Calculated properties

r2SCAN run on SrS (R3m) finished: lattice constant a = 4.190 Å, lattice constant c = 21.96 Å, density = 3.572 g/cm³, mean distance to the nearest neighbour = 3.016 Å [observed: SrS (Fm-3m): density 3.643 g/cm³]
r2SCAN run on AuInSn (P42/mmc, tetragonal) finished: lattice constant a = 4.655 Å, lattice constant c = 6.759 Å, density = 9.762 g/cm³, mean distance to the nearest neighbour = 2.876 Å
rVV10 run on Ti2Sn3S7Se3 (P3m1), -0.75% uniaxial strain along [11-20] finished: lattice constant a = 3.678 Å, lattice constant c = 29.61 Å, density = 4.393 g/cm³, longest distance from S to its first shell of neighbours = 2.614 Å, mean transverse strain = 0.225 %
PBEsol run on YAlTe2 (Pm, monoclinic) finished: lattice constant a = 4.161 Å, lattice constant b = 4.254 Å, lattice constant c = 6.125 Å, density = 6.042 g/cm³, mean distance to the nearest neighbour = 2.840 Å, β of the conventional cell = 109.9 °
r2SCAN run on Ca4Bi2O (I4/mmm, tetragonal) finished: lattice constant a = 4.734 Å, lattice constant c = 16.52 Å, density = 5.331 g/cm³, mean distance to the nearest neighbour = 2.711 Å [observed: a = 4.719 Å]
r2SCAN run on LaHg3Al (I4mm) finished: lattice constant a = 4.631 Å, lattice constant c = 11.25 Å, density = 10.56 g/cm³, mean distance to the nearest neighbour = 2.776 Å, shortest distance from La to its first shell of neighbours = 3.478 Å, longest distance from La to its first shell of neighbours = 3.739 Å
r2SCAN run on CdIn2GeSbAs3 (Cm, monoclinic), uniaxial strain ∥ [010]: -1.5% finished: lattice constant a = 8.714 Å, lattice constant b = 8.586 Å, lattice constant c = 7.409 Å, density = 5.594 g/cm³, mean distance to the nearest neighbour = 2.545 Å, shortest distance from Sb to its first shell of neighbours = 2.628 Å
r2SCAN run on AuAgSn4 (P4/mmm, tetragonal) finished: lattice constant a = 4.748 Å, lattice constant c = 6.773 Å, density = 8.480 g/cm³, mean distance to the nearest neighbour = 2.910 Å, mean distance from Sn to its 4 nearest neighbours = 2.916 Å
HSE06 run on ScInAl2O6 (P-3m1, trigonal) finished: lattice constant a = 3.238 Å, lattice constant c = 11.67 Å, density = 4.852 g/cm³, mean distance to the nearest neighbour = 1.922 Å, shortest distance from Al to its first shell of neighbours = 1.857 Å, longest distance from Al to its first shell of neighbours = 1.882 Å
r2SCAN run on RbCdClBr2 (P21/m), +1.5% biaxial strain in the (001) plane finished: lattice constant a = 8.803 Å, lattice constant b = 4.329 Å, lattice constant c = 8.865 Å, density = 3.940 g/cm³, mean distance to the nearest neighbour = 2.751 Å, shortest distance from Br to its first shell of neighbours = 2.754 Å
r2SCAN run on cubic hafnium(IV) nitride (I-43d, cubic) finished: lattice constant a = 6.708 Å, density = 13.02 g/cm³, mean distance to the nearest neighbour = 2.194 Å, mean distance from Hf to its 8 nearest neighbours = 2.328 Å [observed: a = 6.701 Å (Th3P4 type), density 13.06 g/cm³ (cubic (c-Hf3N4))]
PBEsol run on Mg5Gd (P2/m, monoclinic) finished: lattice constant a = 4.662 Å, lattice constant b = 4.783 Å, lattice constant c = 6.928 Å, density = 3.180 g/cm³, mean distance to the nearest neighbour = 3.134 Å, mean distance from Gd to its 12 nearest neighbours = 3.280 Å